{"formula": "WS2", "sg": "P63/mmc", "case": "sheet, 2 layers", "xc": "DFT-PBEsol", "calculated band gap [eV]": 1.32, "experiment": "WS2 (P63/mmc): optical gap 1.98 eV (nanostructure, 1 layer, room-temperature photoluminescence)"}
{"formula": "orthorhombic ordered Pt₃Li₃ZnSn₀.₅Ge₀.₅", "sg": "Fmm2", "xc": "DFT-PBEsol", "calculated band gap [eV]": 0.00}
{"formula": "hexagonal S₂ScTl", "sg": "P6₃/mmc", "case": "(112̄0) slab, 9.3 Å thick film", "xc": "DFT-r2SCAN", "calculated band gap [eV]": 1.68, "experiment": "bulk S2ScTl (P63/mmc): band gap 1.51 eV (optical)"}
{"formula": "monoclinic Ge₂O₆Sn", "sg": "C2/c", "case": "(001) slab, 10.6 Å thick film", "xc": "PBE+D3(BJ)", "calculated band gap [eV]": 1.12}
{"formula": "monoclinic GaInO₃", "case": "(100) slab, 12.7 Å thick film", "xc": "DFT-HSE06", "calculated band gap [eV]": 3.47, "experiment": "bulk GaInO3 (β-Ga2O3 type, C2/m): band gap 3.3 eV (approximate)"}
{"formula": "monoclinic ordered Si₀.₅Ge₀.₅O₂", "sg": "P2₁/c", "xc": "DFT (LDA)", "calculated band gap [eV]": 2.59}
{"formula": "tetragonal scandium phosphate (ScPO₄)", "sg": "I4̄", "xc": "DFT-HSE06", "calculated band gap [eV]": 6.74, "experiment": "ScPO4 (I41/amd): band gap 7.2 eV"}
{"formula": "orthorhombic ordered Ge₀.₅Sn₀.₅O₂", "sg": "Cmmm", "case": "(100) slab, 6.5 Å thick film", "xc": "HSE06@PBE", "calculated band gap [eV]": 2.51}
{"formula": "CaC2-II", "sg": "C2/c", "case": "(010) surface, 8.2 Å film", "xc": "DFT-PBE", "calculated band gap [eV]": 2.00}
{"formula": "cubic Cs₂GeI₆", "sg": "Fm3̄m", "case": "(111) slab, 6.5 Å thick film", "xc": "DFT-PBE", "calculated band gap [eV]": 0.00}
{"formula": "2H-copper gallium oxide", "sg": "P6₃/mmc", "xc": "DFT-HSE06", "calculated band gap [eV]": 2.25, "experiment": "CuGaO2 (delafossite): optical gap 3.6 eV (direct absorption edge)"}
{"formula": "ZrHf3O8", "sg": "Cmmm", "xc": "HSE06@PBE", "calculated band gap [eV]": 5.70}
{"formula": "WZ indium phosphide", "case": "(112̄0) slab, 4.2 Å thick film", "xc": "vdW-DF-cx", "calculated band gap [eV]": 2.01, "experiment": "InP (P63mc): band gap 1.42 eV (nanostructure, 300 K, photoluminescence)"}
{"formula": "hexagonal ordered AlSe₀.₅S₀.₅", "sg": "P6₃mc", "case": "2D form, N = 2 layers", "xc": "r2SCAN+D4", "calculated band gap [eV]": 2.00}
{"formula": "AsBi₂SbSe₃Te₃", "case": "2D form", "xc": "DFT-r2SCAN", "calculated band gap [eV]": 1.06}
{"formula": "monoclinic ordered Zn₀.₆Cd₀.₄S₀.₆Se₀.₄", "sg": "Cm", "xc": "PBE+D3", "calculated band gap [eV]": 1.16}
{"formula": "zinc-blende BP", "sg": "F-43m", "xc": "DFT-HSE06", "remark": "doubtful: the k-points may have missed a band edge, or a crossing of bands", "calculated band gap [eV]": 2.28, "experiment": "band gap 2.0 eV (adamantine, 300 K)"}
{"formula": "Sb2Te3", "sg": "R-3m", "case": "sheet, 1 layer", "xc": "DFT (LDA)", "calculated band gap [eV]": 0.76, "experiment": "bulk Sb2Te3 (rhombohedral, R-3m): band gap 0.3 eV"}
{"formula": "monoclinic ordered Sn₀.₂₅Si₀.₂₅Ge₀.₅O₂", "sg": "C2", "xc": "DFT-PBEsol", "calculated band gap [eV]": 2.93}
{"formula": "monoclinic In₃N₈Sc₄Y", "sg": "Pm", "xc": "DFT-HSE06", "calculated band gap [eV]": 2.29}
{"formula": "InS", "sg": "P63/mmc", "case": "sheet, 3 layers", "xc": "PBE+D3(BJ)", "calculated band gap [eV]": 1.22, "experiment": "bulk InS (β, orthorhombic, Pnnm): band gap 2.07 eV (indirect)"}
{"formula": "monoclinic C₄Ta₂TiV", "sg": "C2/m", "case": "(010) slab, 4.6 Å thick film", "xc": "DFT-PBEsol", "calculated band gap [eV]": 0.00}
{"formula": "tetragonal PbPdRuZn", "sg": "P4mm", "case": "(110) slab, 11.4 Å thick film", "xc": "PW91", "calculated band gap [eV]": 0.00}
{"formula": "trigonal F₆SnTl₂", "sg": "P3̄m1", "xc": "HSE06@PBE", "calculated band gap [eV]": 5.63}